DFT-HSE06 predicts that La2Se2HF (space group P-6m2) has a calculated minimum direct band gap of 2.927 eV, a hole conductivity effective mass (directional harmonic mean) of 0.903 mₑ, a Hill-averaged shear modulus GH of 48.74 GPa, an E_VRH of 121.5 GPa, a single-crystal elastic constant C11 of 158.8 GPa and a single-crystal elastic constant C12 of 62.19 GPa.
PET-MAD-S 1.6 (machine-learned potential) predicts that SrAuBi (space group I41md) has a relative total energy (P-6m2 phase taken as zero) of 22.99 meV/atom.
DFT-PBEsol predicts that SbAs3Te6 (space group P21/m) (+3.6% equibiaxial strain in (001)) has a cell volume per atom of 30.1 A^3/atom.
rVV10 predicts that C8H5BrN4 (space group P-1) (under 3 GPa) has a calculated energy gap of 2.33 eV.
DFT-PBEsol gives Mn3Pt5 (space group P2/m) (-0.5% equibiaxial strain in (001)) a net spin moment of 0.00 Bohr magnetons per atom.
SevenNet-0 (machine-learned potential) gives GaAlBAs3 (space group Cm) (on the lattice of GaAlBP3) a Hill-averaged shear modulus GH of 21.37 GPa, an E_VRH of 60.59 GPa, a Poisson's ratio (Voigt–Reuss–Hill average) of 0.418, a vL (polycrystal) of 5.354 km s⁻¹, a S-wave velocity of the polycrystalline material of 2.012 km s⁻¹ and a θD^el of 262.2 K.
vdW-DF-C09 predicts that ordered Cs0.5Rb1.5S (space group P-4m2) has a formation enthalpy of -1.31 eV/atom.
PET-OMat-S (machine-learned potential) predicts that HfZrV4Mo2C6 (space group Pm) has a cell volume per atom of 11.3 A^3/atom.
rigid-ion Morse (force field) gives Mg2ZnO3 (space group P-3m1) a cell volume per atom of 9.4 A^3/atom.
DFT-r2SCAN predicts that BaPbRhGe2 (space group I4mm) has a formation enthalpy of -0.52 eV/atom.
DFT (LDA) predicts that C18H8N4O2 (space group C2/m) (under 0.5 GPa) has a calculated energy gap of 1.23 eV.
PBEsol+DMFT predicts that MnFe4Pt3 (space group Pm) (-1% equibiaxial strain in (001)) has a largest long-lived d-shell local moment in the paramagnetic state of 2.365 Bohr magnetons and a max. instantaneous d moment of 2.854 Bohr magnetons.
rev-vdW-DF2 gives CaTe (space group R-3m) a calculated density of 3.264 g/cm^3, a mean nearest-neighbour distance of 3.048 angstrom, an a of 5.213 angstrom, a unit cell dimension c of 21.75 angstrom and a Ca-site bond length averaged over the 4 nearest neighbours of 3.068 angstrom. In experiments on CaTe (B1, Fm-3m), the density is 4.33 g/cm³.
DFT-HSE06 gives Sr6SbP5 (space group P31m) a formation enthalpy of -1.11 eV/atom.
HSE06@PBE predicts that a two-dimensional structure of BiSb3SeTe5 (in-plane uniaxial ε = +2%, ⊥ shortest lattice translation) has a calculated minimum direct band gap of 1.274 eV.
WC predicts that AgAu2Sn (space group Cmc21) has a formation enthalpy of -0.01 eV/atom.
DFT-r2SCAN gives Ta6C (space group P-31m) a lowest ω_opt(Γ) (< 0 if imaginary) of 21.56 cm⁻¹.
r²SCAN+D3(BJ) predicts that Mo2S2SeTe (space group P3m1) (-3% equibiaxial strain in (0001)) has a strain along the (0001) plane normal of 1.292 %.
DFT-r2SCAN predicts that Pt2Ni3TiAl6 (space group Amm2) (+2.25% [100] uniaxial strain, lateral dimensions fixed) has a mean nearest-neighbour distance of 2.540 angstrom, a shortest Pt–neighbor distance in the first coordination shell of 2.603 angstrom and a maximum distance from Pt to its first-shell neighbors of 3.319 angstrom.
DFT (LDA) gives β-GaSe (-2% [11-20] uniaxial strain) a calculated energy gap of 1.00 eV. Measurements on unstrained GaSe (P63/mmc) find a band gap of 2.0 eV.
PET-MAD-S 1.6 (machine-learned potential) gives Ti6RuCu (space group I4/mmm) a formation enthalpy of -0.23 eV/atom.
LAK gives α-AgGaO2 (space group R-3m) a me* of 0.34 mₑ.
mBJ gives Cd2GeSiN4 (space group I-42m) (+1.5% equibiaxial strain in (001)) a hole conductivity effective mass (directional harmonic mean) of 1.874 mₑ.
DFT-HSE06 predicts that MoRh6Ga (space group P4/mmm) (+1.2% [100] uniaxial strain) has a cell volume per atom of 13.8 A^3/atom.
DFT-HSE06 predicts that Nb2Ru (space group P-3m1) has a calculated energy gap of 0.00 eV.
DFT-PBEsol gives Al2S3 (space group Cm) a me* of 0.48 mₑ.
r²SCAN+rVV10 predicts that SnPtTe4 (space group C2/m) has a formation enthalpy of -0.30 eV/atom.
DFT-PBEsol predicts that CaLaAg (space group I4mm) has a cell volume per atom of 29.8 A^3/atom.
HSE06+D3 gives BiSeBr (space group P63mc) a calculated energy gap of 1.96 eV. Measurements on BiSeBr (Pnma) find an optical gap of 1.5 eV (light polarised E parallel to c).
DFT-HSE06 gives InAl2BN4 (space group P2/m) an In-site bond length averaged over the 6 nearest neighbours of 2.225 angstrom.
PET-OMat-S+D3(BJ) (machine-learned potential) gives Ca4BiTe2Br (space group I4/mmm) a cell volume per atom of 31.0 A^3/atom.
DFT-PBEsol gives AlCo2Cu5 (space group C2/m) an average DOS within approximately ±0.2 eV of the Fermi level of 0.900 states/eV per atom, a degree of spin polarisation around EF of -56.34 % and a maximum local spin moment of 0.875 Bohr magnetons.